1. antiperovskite Ba3SnO, (110) biaxial strain, ε = +3.6%: PBE0-1/3 volume 35 Å^3/atom [measured: unstrained Ba3SnO (Pm-3m): volume 32.34 Å³/atom (diffraction)]
2. CoPtNi2Si4 (Pm, monoclinic): GFN1-xTB (tight binding) (remark: doubtful: it relaxed to a cell whose proportions differ from the given one's by over 8%) volume 14 Å^3/atom
3. Ga2Te3 (P61): HSE06 volume 32 Å^3/atom
4. Pb4Sn2S3Se3 (Cm, monoclinic): HSE06 volume 28 Å^3/atom
5. Ba2Ag4In3Ga (P-4m2, tetragonal): PET-OMat-S (machine-learned potential) (remark: doubtful: it relaxed to a cell whose proportions differ from the given one's by over 8%) volume 27 Å^3/atom
6. VPtGe (P21/m, monoclinic): PBEsol volume 14 Å^3/atom
7. ScGaF6 (R-3): HSE06 volume 15 Å^3/atom
8. Ga3Al4N3As4 (Imm2, orthorhombic): PBEsol volume 17 Å^3/atom
9. Zr2SSe3 (P-1, triclinic): rev-vdW-DF2 volume 25 Å^3/atom
10. ScHfBi (I4/mmm, tetragonal): PET-OMAD-S (machine-learned potential) volume 23 Å^3/atom
11. NaCd2InS4 (Pmm2): PBEsol volume 26 Å^3/atom
12. TiPdGe (Pnma, orthorhombic), (100) biaxial strain, ε = -1%: MACE-MPA-0 (machine-learned potential) volume 16 Å^3/atom [measured: unstrained TiPdGe (P-62m): volume 15.52 Å³/atom (293 K, diffraction)]
13. Bi2Se2Te (R3m), +2% biaxial strain in the (0001) plane: GFN1-xTB (tight binding) volume 27 Å^3/atom [measured: unstrained Bi2Se2Te (R-3m): volume 29.43 Å³/atom (diffraction)]
14. In5N3As2 (R3m, rhombohedral): MACE-MPA-0 (machine-learned potential) volume 21 Å^3/atom
15. Cs2TaBr6 (Fm-3m, cubic): HSE06 volume 37 Å^3/atom
16. InSe2 (P-3m1, trigonal): MS-B86bl volume 24 Å^3/atom
17. SnSTe (R-3m, rhombohedral): SCAN+rVV10 volume 28 Å^3/atom
18. L12 TiPd3 (Pm-3m), -3% biaxial strain in the (111) plane: LDA volume 14 Å^3/atom [measured: unstrained TiPd3 (Pm-3m): volume 13.94 Å³/atom (diffraction)]
19. BaBe2ZnB2O6F2 (P-3, trigonal): PBEsol volume 10 Å^3/atom
20. CsLaSTe (R3m, rhombohedral), (0001) biaxial strain, ε = -1.2%: CHGNet 0.3.0 (machine-learned potential) volume 37 Å^3/atom
21. TlBi2 (P6/mmm, hexagonal): r2SCAN+D3(BJ) volume 31 Å^3/atom
22. Ti3Pd5 (P4/mmm, tetragonal), -1.2% axial strain in the [100] direction: HSE06 volume 15 Å^3/atom
23. C16H4Cl4N4 (P-1, triclinic), 2 GPa: HSE06+D3 volume 12 Å^3/atom [measured: C16H4Cl4N4 (P-1) at ambient pressure: volume 12.89 Å³/atom (296 K, diffraction)]
24. Sr3Ga (P4/mmm, tetragonal): r2SCAN volume 42 Å^3/atom